{"compound": "Al2NiIr2MnZr2", "space_group": "P-4m2", "method": "DFT-r2SCAN", "volume [Å³/atom]": 15.0}
{"compound": "Te", "space_group": "P41", "method": "DFT (LDA)", "volume [Å³/atom]": 30.6, "experiment": "Te (P3221): volume 33.77 Å³/atom (diffraction)"}
{"compound": "AlInNa2S4", "space_group": "I-4", "method": "DFT-PBEsol", "volume [Å³/atom]": 24.1}
{"compound": "InB6N4As3", "space_group": "Imm2", "method": "DFT-PBEsol", "volume [Å³/atom]": 10.2}
{"compound": "BiKSTe", "space_group": "R3m", "system": "R3m site ordering, fraction of unlike pairs = 50%", "method": "DFT-PBEsol", "volume [Å³/atom]": 30.7}
{"compound": "ZnCd2PbSe4", "space_group": "Cm", "method": "DFT-PBEsol", "volume [Å³/atom]": 28.2}
{"compound": "PbAu2", "space_group": "Fd-3m", "method": "EAM (force field)", "volume [Å³/atom]": 21.1, "experiment": "volume 20.75 Å³/atom (diffraction)"}
{"compound": "MoTiNbTe6", "space_group": "P3m1", "method": "rev-vdW-DF2", "volume [Å³/atom]": 27.3}
{"compound": "lapieite (NiCuSbS3)", "system": "biaxially strained by -1% in the (001) plane", "method": "SevenNet-l3i5+D3(BJ) (machine-learned potential)", "remark": "doubtful: it relaxed to a cell whose proportions differ from the given one's by over 8%", "volume [Å³/atom]": 17.5}
{"compound": "NbGaPb2O6", "space_group": "Fm-3m", "method": "DFT-HSE06", "volume [Å³/atom]": 12.5}
{"compound": "Pb3SeTe2", "space_group": "C2/c", "method": "DFT-r2SCAN", "volume [Å³/atom]": 33.1}
{"compound": "MnMg6O8", "space_group": "Fm-3m", "system": "under uniaxial strain of +1% in the [001] direction", "method": "DFT-PBEsol", "volume [Å³/atom]": 9.8}
{"compound": "In3GaP2Sb2", "space_group": "Pm", "method": "rev-vdW-DF2", "volume [Å³/atom]": 28.9}
{"compound": "ordered Ba0.5Sr0.5Zn", "space_group": "R3m", "method": "DFT-HSE06", "volume [Å³/atom]": 38.3}
{"compound": "TlGaFe6", "space_group": "P4/mmm", "system": "biaxially strained by -1.5% in the (001) plane", "method": "DFT-r2SCAN", "volume [Å³/atom]": 13.1}
{"compound": "cubic SnTe", "method": "DFT (LDA)", "volume [Å³/atom]": 30.5, "experiment": "volume 31.55 Å³/atom (diffraction)"}
{"compound": "GaAgSr2", "space_group": "R3m", "method": "DFT-PBEsol", "volume [Å³/atom]": 34.4}
{"compound": "NiRu3Ge4", "space_group": "Pm", "method": "DFT-PBEsol", "volume [Å³/atom]": 14.2}
{"compound": "IrRhSrGe2", "space_group": "I-4m2", "system": "biaxially strained by +1.5% in the (110) plane", "method": "N12", "volume [Å³/atom]": 18.8}
{"compound": "Hg2Mg4STe5", "space_group": "P3m1", "system": "at 2 GPa", "method": "DFT-r2SCAN", "volume [Å³/atom]": 25.0}
{"compound": "Mg3S2Se", "space_group": "R3m", "method": "PET-OMat-S (machine-learned potential)", "volume [Å³/atom]": 24.3}
{"compound": "Hg2Mg2S3Te", "space_group": "R3m", "method": "DFT-PBEsol", "volume [Å³/atom]": 26.4}
{"compound": "InCu2Y2", "space_group": "P4/mbm", "system": "under uniaxial strain of +0.8% in the [110] direction", "method": "DFT-HSE06", "volume [Å³/atom]": 21.5}
{"compound": "Mo4W4Ta", "space_group": "I4/mmm", "method": "DFT-HSE06", "volume [Å³/atom]": 15.8}